First-principles data

crystal  space group  case  functional  remark  result  observed
BaCuAl6  P4/mmm  -  BLYP  doubtful: it includes the strain energy of another functional's geometry  E_form -0.33 eV/atom  -
Ta5NbN6  P-6  -  GGA-PBEsol  -  C44 200.7 GPa; Hill-averaged Poisson ratio 0.251; polycrystalline longitudinal sound velocity 6.608 km s⁻¹; polycrystalline transverse sound velocity 3.812 km s⁻¹; Debye temperature from elastic constants 562.8 K  -
MgZrMn4  F-43m  -  r²SCAN+rVV10  -  DOS within ~0.2 eV of EF 1.093 states/eV per atom  -
tetragonal ordered CdSn₀.₅Ge₀.₅As₂  I4̄2m, tetragonal  -  HSE  -  calculated E_gap 0.00 eV  -
trigonal RuFeCaBa₃O₉  P3m1, trigonal  -  v2-sregTM  -  largest local spin magnetic moment μ_spin 2.233 Bohr magnetons  -
monoclinic SnZnNa₂SeS₃  Cm, monoclinic  -  PET-OMat-S (machine-learned potential)  -  Voigt–Reuss–Hill shear modulus 8.88 GPa; VRH Young's modulus 24.54 GPa; Γ-point frequency of the computational cell's topmost phonon branch 319.1 cm^-1; mixing energy relative to Na₂ZnSnS₄ and Na₂ZnSnSe₄ in the I4̄2m structure 2.272 meV per atom; Hill-averaged Poisson ratio 0.382; polycrystalline longitudinal sound velocity 3.827 km s⁻¹  -
monoclinic Ni₃Ag₂CuO₆  C2/m, monoclinic  -  GGA-PBEsol  -  volume 10.1 Å³ per atom  -
tetragonal MoNaLiS₄  I4̄, tetragonal  -  r²SCAN  -  volume 28.5 Å³ per atom  -
Al4CS4  Cmc21  -  DFT-LDA  -  direction-averaged hole mass mh (harmonic mean) 0.830 m₀  -
rhombohedral HfNa₂SeO₆  R3̄, rhombohedral  -  SCAN  -  calculated minimum direct energy gap 2.693 eV  -
AgCuHgSiSe4  I-4  -  PET-OMat-S (machine-learned potential)  -  C44 26.23 GPa; Hill-averaged Poisson ratio 0.340; polycrystalline longitudinal sound velocity 3.602 km s⁻¹; polycrystalline transverse sound velocity 1.775 km s⁻¹; Debye temperature from elastic constants 203.3 K  -
PbSi3  P3m1  -  GGA-PBEsol  -  calculated E_gap 0.00 eV  -
rhombohedral ZnCuPdCa  R3m, rhombohedral  -  GGA-PBEsol  -  volume 19.0 Å³ per atom  -
monoclinic ordered Zn₀.₂₅Hg₀.₇₅Te₀.₂₅Se₀.₇₅  Cm, monoclinic  -  DFT-LDA  without LO-TO splitting  highest optical phonon frequency at Γ 216 cm^-1  -
stibnite Sb2S3  Pnma  -1% uniaxial strain along [001]  r²SCAN+D3(BJ)  -  E_strained − E_unstrained 0.281 meV per atom; uniaxial stress (tension positive) -0.383 GPa  -
tetragonal LaVO4  I41/amd  -  mBJ  -  calculated E_gap 3.88 eV  LaVO4 (monoclinic monazite, P21/c): band gap 3.5 eV (powder)